Computed values

We ran PBE+U on VSeO4 (No. 14) and found that its cell volume per atom is 13.3 Å³ per atom. When MoReS4 (Cm) is calculated with r²SCAN+D3(BJ), the mass per unit volume is 6.406 g/cm³, the average nearest-neighbour interatomic distance is 2.381 Å, the a-axis length is 12.37 Å, the unit cell dimension b is 3.151 Å, the cell length c is 5.522 Å and the lattice angle β of the conventional cell is 98.62 °. We ran r²SCAN+D3(BJ) on HfPtS4 (No. 156) (remark: doubtful) and found that its hole effective mass mh* harmonically averaged over directions is 1.199 m_0. We ran r2SCAN on B1 LiCl (-2% uniaxial strain along [111]) (remark: doubtful) and found that its lowest optical phonon frequency at Γ (imaginary shown as negative) is 195.8 cm^-1. We ran PBE on IrCo3 (P-6m2) and found that its formation energy from the elements is 0.06 eV/atom. We ran PBE+D3(BJ) on GaTaSe4 (P2/m) and found that its a-axis length is 5.857 Å, its unit cell dimension b is 3.531 Å, its cell length c is 6.506 Å, its mass per unit volume is 6.995 g/cm³, its average nearest-neighbour interatomic distance is 2.557 Å and its lattice angle β of the conventional cell is 91.67 °. We ran MACE-MPA-0 (machine-learned potential) on In2AlGaS6 (No. 146) and found that its cell volume per atom is 20.4 Å³ per atom. We ran SCAN on B7N2P3As2 (Imm2) and found that its conduction-band effective mass is 0.32 m_0. We ran PET-MAD-S 1.6 (machine-learned potential) on K3InCl6 (No. 225) (at 3 GPa) and found that its cell volume per atom is 28.4 Å³ per atom. Measurements on K3InCl6 (P21/c) at ambient pressure find a volume of 27.65 Å³/atom (295 K, diffraction). We ran PBEsol+D3 on RbSO2F (No. 11) (+2% biaxial strain in the (001) plane) (remark: doubtful) and found that its conduction-band effective mass is 2.09 m_0. When BiAlO3 (No. 156) is calculated with PBE+D3(BJ), the computed Eg (direct) is 1.789 eV. When half-Heusler ErNiSb (No. 216) (-2.25% biaxial strain in the (001) plane) is calculated with PET-OMat-S (machine-learned potential), the cell volume per atom is 20.2 Å³ per atom. As measured, unstrained ErNiSb (F-43m) has a volume of 20.55 Å³/atom (diffraction). We ran PBEsol on greenockite (CdS) and found that its isotropic shear modulus μ (Hill approximation) is 17.32 GPa, its Hill-averaged Young's modulus is 47.52 GPa, its elastic constant C11 is 86.04 GPa, its elastic constant C12 is 52.72 GPa and its elastic constant C13 is 45.39 GPa. When it is measured, the shear modulus is 15 GPa (hexagonal, 293 K, polycrystal average from single-crystal data), the Young's modulus is 42 GPa (hexagonal, 293 K, polycrystal average from single-crystal data), the C11 is 86.5 GPa (greenockite, single crystal, 298 K), the C12 is 54 GPa and the C13 is 47.9 GPa (hexagonal, single crystal, 293 K, ultrasonic). When Cd3ZnS3Se (No. 160) (+1.6% biaxial strain in the (10-10) plane) is calculated with HSE06, the computed Eg (direct) is 2.036 eV. We ran PBEsol on 10H-SiC (No. 156) (+1.2% biaxial strain in the (0001) plane) and found that its a-axis length is 3.116 Å, its cell length c is 25.12 Å, its mass per unit volume is 3.153 g/cm³, its average nearest-neighbour interatomic distance is 1.893 Å, its shortest center-to-vertex distance in the C coordination polyhedron is 1.891 Å and its d_max from C to its first coordination shell is 1.904 Å. In the lab, unstrained SiC (10H, P3m1) shows a = 3.08, c = 25.18 Å. In the lab, unstrained SiC (phase not stated) shows a density of 3.21 g/cm³ (platelets). We ran PBEsol on ZrMoN2 (R-3m) (at 10 GPa) and found that its cell volume per atom is 10.5 Å³ per atom. When PbCdSeTe (No. 160) (+1.6% uniaxial strain along [0001], other dimensions held) is calculated with LDA, the strain energy Es is 1.668 meV per atom and the σ (uniaxial, tension positive) is 1.240 GPa. We ran PBE+D3(BJ) on ScNbP2I2 (No. 6) and found that its formation energy from the elements is -0.75 eV/atom. When PbZnSSe (No. 156) is calculated with r2SCAN, the conduction-band effective mass is 0.40 m_0. We ran PET-OMat-S (machine-learned potential) on K2Hg3Ge2Se8 (No. 5) and found that its formation energy from the elements is -0.51 eV/atom. We ran HSE06 on TaNb4P5 (P-6m2) and found that its computed Eg is 0.00 eV. We ran PBE on KLuTi2O6 (Amm2) and found that its formation energy from the elements is -2.99 eV/atom. We ran PET-OMat-S (machine-learned potential) on Y3ReB7 (No. 63) (-0.8% biaxial strain in the (001) plane) and found that its cell volume per atom is 11.7 Å³ per atom. As measured, unstrained Y3ReB7 (Cmcm) has a volume of 11.98 Å³/atom (diffraction). When Sc2InAlN4 (No. 10) (-1.5% biaxial strain in the (001) plane) is calculated with LDA (remark: doubtful), the direction-averaged optical dielectric constant is 8.401 and the polarization-averaged long-wavelength refractive index is 2.898.